1. Li2SnSe3 [Cc]: HSE06+D3 theoretical direct band gap 2.32 eV, theoretical Eg (with SOC) 2.23 eV, theoretical density 4.28 g cm⁻³, E_hull (compound itself excluded from the hull) 18 meV atom⁻¹ [experiment: Li2SnSe3 (monoclinic): density 4.078 g/cm³ (single crystal, calculated from X-ray cell)]
2. Nd2HgO4 [C2/m]: DFT-HSE06 (remark: 4f levels left out) theoretical direct band gap 3.85 eV, theoretical Eg (with SOC) 3.76 eV
3. strontium pyrophosphate [P-1]: DFT-HSE06 theoretical direct band gap 7.05 eV, theoretical density 3.81 g cm⁻³, E_hull (compound itself excluded from the hull) 7 meV atom⁻¹ [experiment: Sr2P2O7 (α, Pna21): density 3.65 g/cm³ (X-ray)]
4. HgAu2SiSe2S2 [C2]: DFT-HSE06 theoretical direct band gap 2.36 eV
5. lithium borocarbide [P63/mmc]: DFT-HSE06 theoretical direct band gap 1.95 eV, theoretical density 2.19 g cm⁻³, E_hull (compound itself excluded from the hull) -96 meV atom⁻¹
6. Ca2OTe [P4/nmm]: DFT-HSE06 theoretical direct band gap 2.73 eV
7. InGaN2 [Pmc21]: DFT-HSE06 theoretical direct band gap 1.59 eV [experiment: In0.5Ga0.5N (alloy, wurtzite, P63mc): band gap 1.75 eV (film, 295 K, optical absorption)]
8. CoSc7Br12 [R-3]: DFT-HSE06 theoretical direct band gap 0.68 eV, theoretical Eg (with SOC) 0.65 eV